Computed values

| Compound | Space group | Functional | Remark | Result | observed |
|---|---|---|---|---|---|
| intermetallic Pt$_3$Cu$_3$Ga$_2$ | Pmmm, no. 47 | DFT-r2SCAN | - | ε$_2$^inter(3 eV) 13; ε$_2$^inter(5 eV) 6.7 | - |
| ScGeSe | P4/nmm, no. 129 | DFT-r2SCAN | - | mean imaginary part of the interband dielectric function from 800 to 2500 nm 12 | - |
| rhombohedral cesium germanium iodide | - | r²SCAN + spin-orbit coupling | - | r2SCAN-calculated gap including spin-orbit effects 0.73 eV | band gap = 1.63 eV |
| Ba$_2$LaTe$_3$ (barium lanthanum telluride) | C2/m, no. 12 | r²SCAN+rVV10 | - | occupied Te 5s band center relative to the Fermi level -11.80 eV; electron occupation of the 5p subshell per tellurium atom 5.0; occupied Te 5p band center relative to the Fermi level -3.52 eV | - |
| W6Co6C | Fd-3m | DFT-r2SCAN | metallic, and in good metals electrons carry most of the heat | bulk-to-shear modulus ratio 2.48; longitudinal wave speed c$_L$ 5.45 km/s; shear wave velocity 2.79 km/s; average sound velocity 3.13 km/s; Θ$_D$ 402 K; minimum phonon thermal conductivity 1.1 W m⁻¹ K⁻¹ | Debye temperature = 402 K (calorimetric, T^3 term of low-temperature specific heat) |
| Hf$_2$Ni$_2$GaSb (hafnium nickel gallium antimonide) | I-42d, no. 122 | r²SCAN shifted to the HSE06 gap | - | theoretical energy difference ΔE (absorption onset minus band gap) 0.38 eV; direct-transition absorption onset at α = 10 × 10⁴ cm⁻¹ 1.44 eV; direct absorption coefficient at 589 nm 45 per μm; limiting efficiency of a 0.5-micrometre-thick solar cell based on the direct absorption spectrum 13.5 % | - |
| Ca$_3$Ga$_2$P$_4$ (calcium gallium phosphide) | Pnnm, no. 58 | DFT-HSE06 | - | theoretical minimum direct band gap 1.34 eV; theoretical E$_g$^SOC 1.33 eV | - |
| K$_6$Cd$_2$O$_5$ (potassium cadmium oxide) | Cm, no. 8 | r²SCAN shifted to the HSE06 gap | - | refractive index at 589 nm at 47° to the c axis 1.76; refractive index n$_b$ at 589 nm 1.91; refractive index at 589 nm in a direction 37° from the a axis 1.96 | - |
| C$_{18}$H$_{54}$B$_2$P$_2$Si$_4$ | P-1, no. 2 | r²SCAN+rVV10 | - | bulk elastic modulus 9 GPa | - |
| Fe6CoIr | Cmmm | DFT-r2SCAN | - | DOS at the Fermi level (SOC included) 0.32 per eV per atom; SOC-corrected cohesive energy 4.98 eV/atom | - |
| TlNiAsO$_4$ | R-3, no. 148 | r²SCAN+U | - | size of the spin moment per nickel atom with spin-orbit interaction included 1.71 μB | - |
| RbBiF$_4$ (rubidium bismuth fluoride) | Pmmn, no. 59 | DFT-r2SCAN | - | CBM effective mass 1.70 m₀ | - |
| PrBiO2Cl2 | P4mm | r²SCAN shifted to the HSE06 gap | - | static index of refraction (electronic only) 2.17; ε$_{inf}$ 4.70; optical constant n at 589 nm 2.23; long-wavelength Δn 0.074; Δn at 589 nm 0.079; constringence 26 | - |
| intermetallic Hf$_2$MoPd | P4/mmm, no. 123 | DFT-r2SCAN | - | intensity reflection coefficient at 450 nm 49 %; intensity reflection coefficient at 550 nm 53 %; intensity reflection coefficient at 633 nm 52 %; intensity reflection coefficient at 650 nm 52 % | - |
| NaTl2PaSe4 | P2/m | r²SCAN+rVV10 | - | mean Na Bader volume 9.3 Å^3; mean Tl Bader volume 30.9 Å^3; mean Pa Bader volume 20.4 Å^3; mean Se Bader volume 34.6 Å^3 | - |
| Ag$_2$Pt(NH$_3$)$_4$(C$_2$O$_4$)$_2$ | P2$_1$/c, no. 14 | r²SCAN+rVV10 | - | zz component of the Ag electric-field-gradient tensor in its principal axis system -25.3 ×10²¹ V/m²; quadrupole asymmetry parameter for silver 0.11 | - |
| intermetallic TiFe$_4$Ga$_3$ | Pmmm, no. 47 | DFT-r2SCAN | - | zz component of the Ti electric-field-gradient tensor in its principal axis system -3.26 ×10²¹ V/m²; quadrupole asymmetry parameter for titanium 0.18; absolute value of the nuclear quadrupole coupling constant of titanium 19.5 MHz; frequency of the uppermost Ti NQR line 4.16 MHz | - |
| intermetallic Sc$_5$MgIn$_2$ | Amm2, no. 38 | DFT-r2SCAN | - | C$_{11}$ 117 GPa; C$_{12}$ 44.3 GPa; C$_{13}$ 30.6 GPa; C$_{22}$ 96.5 GPa; C$_{23}$ 51.7 GPa; C$_{33}$ 114 GPa | - |
| intermetallic YZr$_2$Al$_2$ | P4/mbm, no. 127 | DFT-r2SCAN | - | optical dielectric constant (real part, 633 nm) 1.8; imaginary part of the dielectric constant at a wavelength of 633 nm 12 | - |
| intermetallic ScAuAl$_2$ | Cmcm, no. 63 | DFT-r2SCAN | - | absorption cross section per unit volume of a small sphere in water from 400 to 700 nm 15 μm²/μm³; absorption cross section per unit volume of a small sphere in water from 700 to 1350 nm 5.9 μm²/μm³ | - |
| Pt$_5$IrSe$_{12}$ (platinum iridium selenide) | C2/m, no. 12 | r²SCAN+rVV10 | - | cell volume per atom 21.3 Å^3/atom | - |
| BaVTeO$_6$ | P-31c, no. 163 | DFT-r2SCAN | - | electron occupation of the 5p subshell per tellurium atom 1.2; Te 5p-band center vs. VBM (occupied states) -6.85 eV; electron occupation of the 2p subshell per oxygen atom 5.0; O 2p-band center vs. VBM (occupied states) -3.97 eV | - |
| C$_{16}$H$_{13}$Cl$_3$N$_2$O$_3$S | P-1, no. 2 | r²SCAN+rVV10 | - | energy above the hull (EAH) 282 meV atom⁻¹; crystal binding energy relative to isolated atoms 4.92 eV/atom; ρ 1.68 g/cm3 | - |
| Dy$_6$FeSb$_2$ (dysprosium iron antimonide) | P-62m, no. 189 | r²SCAN+rVV10 | 4f moments left out | normalized volume derivative of the magnetic moment, (V/M)(dM/dV) 0.74; inverse volume compressibility 64.8 GPa | - |
| intermetallic NbNi$_{12}$Al$_3$ | P4/mmm, no. 123 | DFT-r2SCAN | - | resistivity–mean free path product along the worst axis 51.0 ×10⁻¹⁶ Ω m²; spin polarisation of the current 9 % | - |
| intermetallic Sc$_5$Mg$_4$Ag | P4/mmm, no. 123 | DFT-r2SCAN | - | ε$_2$^inter(3 eV) 7.1; ε$_2$^inter(5 eV) 6.6 | - |
| YAgGe$_2$ (yttrium silver germanide) | P4/mmm, no. 123 | DFT-r2SCAN | - | absolute value of the nuclear quadrupole coupling constant of germanium 68.6 MHz; frequency of the uppermost Ge NQR line 11.1 MHz | - |
| ScZn$_2$Si$_2$ (scandium zinc silicide) | C2/m, no. 12 | DFT-r2SCAN | - | cell volume per atom 16.8 Å^3/atom | - |
| Li3PtSc3O8 | R-3m | DFT-r2SCAN | - | cell volume per atom 10.7 Å^3/atom | - |
| intermetallic La$_2$CuGa$_{10}$ | I4/mmm, no. 139 | DFT-r2SCAN | - | ε$_2$^inter(3 eV) 19; ε$_2$^inter(5 eV) 6.8 | - |
| intermetallic MgNi$_3$Al$_9$ | C2/m, no. 12 | DFT-r2SCAN | - | mean Mg Bader volume 6.3 Å^3; mean Ni Bader volume 22.5 Å^3; mean Al Bader volume 12.8 Å^3 | - |
| intermetallic Zr$_4$TaZn$_3$ | P4/mmm, no. 123 | DFT-r2SCAN | - | plasma energy 3.28 eV; root-mean-square Fermi velocity 3.43 ×10⁵ m/s; λ × ρ$_0$ 16.9 ×10⁻¹⁶ Ω m²; smallest intraband plasma frequency 1.67 eV; maximum plasma energy ħω_p 3.83 eV; resistivity scaling figure of merit ρλ for the best axis 12.7 ×10⁻¹⁶ Ω m² | - |